DFT-PBEsol gives the (100) surface of Mg2Cd3S5 (I-4m2) (8.2 Å film) an ionization potential of 6.18 eV.

PET-OMat-S (machine-learned potential) predicts that Co6 Nb6 Ta1 (R-3m) has a shear modulus (Hill average) of 81.92 GPa, a Young's modulus (Hill average) of 214.8 GPa, an elastic constant C11 of 316.1 GPa, an elastic constant C12 of 119.5 GPa, an elastic constant C13 of 128.9 GPa and an elastic constant C33 of 316.6 GPa.

PBEsol+DMFT predicts that a neutral missing bismuth atom in Bi2 Hf3 Mn1 Sc3 (P-62m) (27 atoms per supercell) has a largest lasting moment of a d shell in the paramagnet of 0.608 μB and a largest instantaneous moment of a d shell of 2.050 μB.

r²SCAN+D4 gives the (100) face of Cu3 In1 Se4 (I-42m) (5.6 Å thick film) (remark: doubtful: it includes the strain energy of another functional's geometry) a surface energy of 0.97 J/m2.

revPBE0 predicts that a neutral Cl vacancy in Fr2AgBiCl6 (Fm-3m) (30-atom cell) has a calculated gap between filled and empty levels of 2.056 eV, a net spin moment of the cell of 1 μB and a largest spin moment on one atom of 0.367 μB.

HISS predicts that the (100) face of Br2 Cl4 Cs2 Te1 (I4/mmm) (11.3 Å thick film) has an ionization potential of 7.01 eV.

SevenNet-l3i5 (machine-learned potential) gives Ga substituting for B in Ni2B (I4/mcm) (1 in 8) a substitution energy of 1.21 eV.

DFT-r2SCAN gives La1 Pd1 Zn1 (Pnma) a bulk modulus of 77 GPa.

DFT-r2SCAN predicts that Mo1 W1 (P4/nmm) has a density of states within about 0.2 eV of the Fermi level of 0.502 states/eV per atom.

BEEF-vdW predicts that the (110) face of Be1 N2 O1 Sr3 (P4/mmm) (5.3 Å thick film) has a calculated band gap of 0.53 eV.

DFT-r2SCAN gives open-framework silicon (Si24) (Cmcm) a lattice constant a of 3.830 Å, a lattice constant b of 10.72 Å and a lattice constant c of 12.69 Å. As measured, it has a = 3.818, b = 10.692, c = 12.637 Å (powder X-ray diffraction, on the paper's own axes).

PBEsol+SOC gives a (100) film of PdNi4 (about 7 Å thick ({211} on the underlying cubic axes), with Co for the outermost Ni) a density of states within about 0.2 eV of the Fermi level of 1.663 states/eV per atom, a largest spin moment on one atom of 1.904 μB and a largest orbital moment on one atom, in size of 0.137 μB.

DFT (LDA) gives a film with its surfaces parallel to the (100) planes of Au1 In3 (~10 Å thick, outermost In replaced by Cu) (remark: doubtful: the cells may differ in a second way, such as a distortion that only some of them made, so their differences needn't come from the stated change) a work function of 4.42 eV.

r²SCAN+SOC predicts that the (10-10) face of C1 N2 Nb6 (P-31m) (13.8 Å thick film) (remark: doubtful: it includes the strain energy of another functional's geometry) has a surface energy of 2.80 J/m2.

DFT-PBEsol gives BaLaSr2Zn (Cmcm) a density of states within about 0.4 eV of the Fermi level of 1.250 states/eV per atom and an energy of mixing from Ba2Sr2Zn and La2Sr2Zn in the I4/mmm structure of 38.28 meV/atom.

DFT-HSE06 gives the (100) face of In3 Ni7 (C2/m) (6.5 Å thick film) a work function of 4.08 eV.